{"formula": "orthorhombic Zr11Co4Al9", "sg": "Cmmm, no. 65", "xc": "DFT (r2SCAN)", "volume per atom [Å³ per atom]": 18.0}
{"formula": "trigonal SrRe2O8", "sg": "P-3m1, no. 164", "xc": "DFT (r2SCAN)", "volume per atom [Å³ per atom]": 17.5}
{"formula": "Ba2ThO4", "sg": "Pbca", "xc": "DFT (r2SCAN)", "volume per atom [Å³ per atom]": 20.0}
{"formula": "Mg2Cu3Ge", "sg": "P63/mmc", "xc": "DFT (r2SCAN)", "volume per atom [Å³ per atom]": 14.5}
{"formula": "hexagonal YCo5", "sg": "P6/mmm, no. 191", "xc": "DFT (r2SCAN)", "volume per atom [Å³ per atom]": 13.8, "experiment": "volume 13.88 Å³/atom (diffraction)"}
{"formula": "HfCu2P2", "sg": "P-3m1", "xc": "DFT (r2SCAN)", "volume per atom [Å³ per atom]": 15.2}
{"formula": "cubic CuS2", "sg": "Pa-3, no. 205", "xc": "DFT (r2SCAN)", "volume per atom [Å³ per atom]": 16.1, "experiment": "volume 16.17 Å³/atom (diffraction)"}
{"formula": "Sm3Ir4Si4", "sg": "Immm", "xc": "DFT (r2SCAN)", "volume per atom [Å³ per atom]": 18.6}
{"formula": "orthorhombic Y2HfO5", "sg": "Cmcm, no. 63", "xc": "DFT (r2SCAN)", "volume per atom [Å³ per atom]": 15.5}
{"formula": "TaN2", "sg": "Pcca", "xc": "DFT (r2SCAN)", "volume per atom [Å³ per atom]": 9.9}
{"formula": "tetragonal B2AsP", "sg": "I-42d, no. 122", "xc": "hybrid DFT (HSE06)", "volume per atom [Å³ per atom]": 12.5}
{"formula": "Lu2SiO5", "sg": "C2/c", "xc": "hybrid DFT (HSE06)", "volume per atom [Å³ per atom]": 13.6, "experiment": "Lu2SiO5 (P21/c): volume 12.04 Å³/atom (diffraction)"}
{"formula": "monoclinic Sb3AsTe6", "sg": "P21/m, no. 11", "xc": "r2SCAN+D4", "volume per atom [Å³ per atom]": 34.0}
{"formula": "cubic Ti15VN16", "sg": "Im-3m, no. 229", "xc": "DFT (r2SCAN)", "volume per atom [Å³ per atom]": 9.4}
{"formula": "tetragonal Hf3Cu4", "sg": "I4/mmm, no. 139", "xc": "DFT (r2SCAN)", "volume per atom [Å³ per atom]": 15.9}
{"formula": "rhombohedral LiGe3AsTe5", "sg": "R3m, no. 160", "xc": "optB86b-vdW", "volume per atom [Å³ per atom]": 26.5}